Simulation summary

Q: What does r2SCAN give for barium metaborate [R-3]?
A: The mean atomic volume is 14.3 Å^3/atom.
Experiment gives BaB2O4 (R3c) a volume of 13.84 Å³/atom (123 K, diffraction).

Task: estimate the r2SCAN result for CaCdHf<sub>2</sub>O<sub>6</sub> [Pmc2<sub>1</sub>].
Answer: modulus of rigidity 89 GPa and Young's modulus (Y) 229 GPa

Task: estimate the B3LYP result for Cu<sub>12</sub>SnSi<sub>5</sub>O<sub>18</sub> [P1].
Answer: calculated density 4.34 g/cm³ and E<sub>hull</sub> (compound itself excluded from the hull) 145 meV atom⁻¹

Task: estimate the r2SCAN result for VMnCoIr<sub>5</sub> [P4/mmm].
Answer: incompressibility 278 GPa

Task: estimate the HSE06 result for In<sub>4</sub>Sn<sub>3</sub>O<sub>12</sub> [P-1].
Answer: calculated band gap 2.76 eV
In experiments on In4Sn3O12 (alloy, R-3), the optical gap is 3.8 eV (film, UV absorption edge).

Q: What does HSE06 give for LuAgS<sub>2</sub> [R-3m]?
A: The E<sub>hull</sub> (compound itself excluded from the hull) is 10 meV atom⁻¹.

Q: What does r2SCAN give for the (110) surface of Sc4Ru3In [P4/mmm]?
A: The surface formation energy is 1.75 J m⁻².

Task: estimate the r2SCAN result for SrLaRu<sub>2</sub>O<sub>6</sub> [Pmn2<sub>1</sub>].
Answer: calculated density 7.08 g/cm³, E<sub>hull</sub> (compound itself excluded from the hull) 16 meV atom⁻¹, cohesion energy 5.76 eV/atom and DOS at the Fermi level 0.34 per eV per atom

Q: What does r2SCAN give for the (201) tricalcium divanadate surface [C2/m]?
A: The surface formation energy is 0.71 J m⁻².

Task: estimate the HSE06 result for In<sub>4</sub>SbAs<sub>3</sub> [Cmcm].
Answer: calculated minimum vertical gap between the valence and conduction bands 0.43 eV and bandgap calculated with spin–orbit coupling (SOC) 0.31 eV

Task: estimate the r2SCAN+rVV10 result for Ag<sub>2</sub>TiS<sub>3</sub> [P3].
Answer: net magnetic moment μ 0.00 μB per atom

Q: What does r2SCAN+rVV10 give for B2 rubidium bromide?
A: The mean atomic volume is 33.9 Å^3/atom.
Measurements on RbBr (Fm-3m) find a volume of 40.65 Å³/atom (diffraction).

Q: What does r2SCAN give for TlLaGe<sub>2</sub>O<sub>6</sub> [C2/c]?
A: The incompressibility is 74 GPa.

Task: estimate the r2SCAN result for Ti4O4N [I4/m] (face: (0 0 1)).
Answer: area fraction of {001} facets in the Wulff shape 24 %

Task: estimate the r2SCAN+rVV10 result for SrMgTe2 [R-3m].
Answer: mean atomic volume 31.2 Å^3/atom

Task: estimate the r2SCAN result for the (101) surface of omeiite (OsAs2) [Pnnm].
Answer: surface formation energy 1.50 J m⁻²